{"compound": "rhombohedral Ag4S3", "space_group": "R-3m", "system": "at the lattice parameters of Ag4Se3", "method": "GGA-PBEsol", "mean distance to the nearest neighbour [Å]": 2.639, "mean distance from the S site to its first shell of neighbours [Å]": 2.723}
{"compound": "η2-AlCu", "space_group": "C2/m", "system": "uniaxial strain ∥ [001]: +4.5%", "observed": "unstrained AlCu (C2/m): volume = 14.03 Å³/atom (diffraction)", "method": "GGA-PBE", "volume [Å³/atom]": 14.6}
{"compound": "rhombohedral BaHfNCl", "space_group": "R3m", "system": "at the lattice parameters of BaHfCCl", "method": "GGA-PBE", "mean distance to the nearest neighbour [Å]": 2.532, "mean distance from the N site to its 3 nearest neighbours [Å]": 2.161}
{"compound": "trigonal ordered InAs0.5Sb0.5", "space_group": "P3m1", "method": "WC", "volume [Å³/atom]": 31.9}
{"compound": "MnB2ZrO6", "space_group": "R-3", "system": "on the lattice of MgB2ZrO6", "method": "GGA-PBE", "largest spin moment on one atom [μB]": 4.485}
{"compound": "Ge2Y2Te5", "space_group": "P-3m1", "method": "GLLB-SC", "mean electron mass [m_e]": 0.41}
{"compound": "orthorhombic Mn2PtNi", "space_group": "Pmmm", "system": "(001) plane strained biaxially by +1.5%, remaining dimensions unchanged", "method": "DFT-LDA", "remark": "doubtful", "density of states within about 0.2 eV of the Fermi level [states/eV per atom]": 1.350, "mean Fermi velocity [10⁵ m/s]": 2.110, "energy relative to the unstrained cell [meV/atom]": 10.14, "mean in-plane stress, positive in tension [GPa]": 9.410}
{"compound": "TiMoTe4", "space_group": "P-6m2", "method": "DFT-LDA", "remark": "doubtful: it includes the strain energy of another functional's geometry", "energy of formation [eV/atom]": -0.40}
{"compound": "Mg2CuO2Cl2", "space_group": "I4/mmm", "method": "DFT-LDA", "remark": "doubtful: it relaxed to a cell whose proportions differ from the given one's by over 8%", "volume [Å³/atom]": 13.6}
{"compound": "trigonal Al3As2Sb", "space_group": "P3m1", "method": "GGA-PBE", "remark": "doubtful", "static permittivity": 12.7}
{"compound": "Li2SrGeS4", "space_group": "I-42m", "system": "+1.6% biaxial strain in the (001) plane, other dimensions held", "method": "DFT-LDA", "static permittivity": 9.9}
{"compound": "orthorhombic LiAuS2", "space_group": "Pnnm", "method": "GGA-PBEsol", "remark": "without LO-TO splitting", "top optical phonon [cm-1]": 327}
{"compound": "tetragonal ZrZn2In", "space_group": "P4/mmm", "method": "GGA-PBEsol", "remark": "without LO-TO splitting", "top optical phonon [cm-1]": 220}
{"compound": "α-quartz silicon(IV) oxide", "system": "(0001) in-plane biaxial strain of -0.5%", "observed": "unstrained SiO2 (P42/mnm): optical gap = 8.75 eV (single crystal, 290 K, optical absorption threshold)", "method": "DFT-LDA", "calculated smallest direct gap [eV]": 5.926}
{"compound": "orthorhombic Fe3CoPt3Ni5", "space_group": "Pmm2", "system": "(001) plane strained biaxially by -2.25%, remaining dimensions unchanged", "method": "GGA-PBE", "density of states within about 0.4 eV of the Fermi level [states/eV per atom]": 0.871, "spin polarisation near the Fermi level [%]": -49.55, "largest spin moment on one atom [μB]": 2.929, "energy relative to the unstrained cell [meV/atom]": 19.16, "mean in-plane stress, positive in tension [GPa]": -11.37}
{"compound": "2H-tungsten(IV) selenide", "observed": "volume = 20.15 Å³/atom (diffraction)", "method": "PBE+D3(BJ)", "volume [Å³/atom]": 19.8}